Computed values

1. S1 Se3 Ti2 [P3m1]: PBE+D3(BJ) density of states within about 0.2 eV of the Fermi level 0.294 states/eV per atom, shear modulus (Hill average) 31.60 GPa, Young's modulus (Hill average) 76.26 GPa, elastic constant C11 124.5 GPa, elastic constant C12 26.97 GPa, elastic constant C13 15.33 GPa
2. Al1 N2 Sc1 [Cm], +1.5% uniaxial strain parallel to [001]: DFT-PBE energy relative to the unstrained cell 0.523 meV/atom, uniaxial stress, positive in tension 1.147 GPa
3. A15 Mo3Ge [Pm-3n], on the lattice of Mo3Si: DFT-PBE density of states within about 0.2 eV of the Fermi level 0.523 states/eV per atom
4. rhombohedral Ba2BiTaO6: DFT-PBEsol density 8.134 g/cm³, mean distance to the nearest neighbour 2.164 Å, lattice constant a 6.072 Å, lattice constant c 14.59 Å, shortest distance from Bi to another atom 2.337 Å
5. Mo1 Se2, freestanding sheet: PET-MAD-S 1.6 (machine-learned potential) (remark: without LO-TO splitting) top optical phonon 351 cm-1
6. Be [P63/mmc], biaxially strained by -1.6% in the (0001) plane: DFT-PBEsol (remark: without LO-TO splitting) top optical phonon 716 cm-1
7. Ti [P6/mmm], biaxially strained by +1% in the (10-10) plane: DFT-PBE (remark: without LO-TO splitting) top optical phonon 214 cm-1
8. Cd1 Se2 Sn1, freestanding sheet: DFT-PBEsol (remark: doubtful) electron affinity 4.00 eV
9. AlPO4 tridymite [P63mc], biaxially strained by -1.2% in the (0001) plane: DFT-PBE volume 17.6 Å³/atom; vs expt.: unstrained AlPO4 (P3121): volume 12.86 Å³/atom (diffraction)
10. Cd4ZnSe4Te [R3m]: HSEsol calculated band gap 0.63 eV
11. Ruddlesden-Popper Ba2PbO4, strained +1.8% in shear between [001] and [110]: DFT-PBE energy relative to the unstrained cell 0.706 meV/atom, shear stress 0.682 GPa
12. Ge5 N8 Si1 [F-43m], +1% uniaxial strain parallel to [001]: DFT-PBE density 5.982 g/cm³, mean distance to the nearest neighbour 1.901 Å, shortest distance from Si to its first shell of neighbours 1.831 Å, longest distance from Si to its first shell of neighbours 1.831 Å, mean transverse strain -0.283 %
13. Co1 Cu2 Ni1 [Pmm2], +2% uniaxial strain parallel to [100]: DFT-PBE (remark: doubtful) uniaxial stress, positive in tension 3.024 GPa
14. Cd3ZnTe2Se2 [Cmm2], -0.75% uniaxial strain along [010]: DFT (LDA) volume 28.5 Å³/atom
15. 2H-CuGaO2, biaxially strained by +1% in the (0001) plane: RPBE mean electron mass 0.46 m_e
16. Ga2 Mn1 Ru1 [P4/mmm], at a pressure of 6 GPa: PET-OMat-S (machine-learned potential) volume 13.4 Å³/atom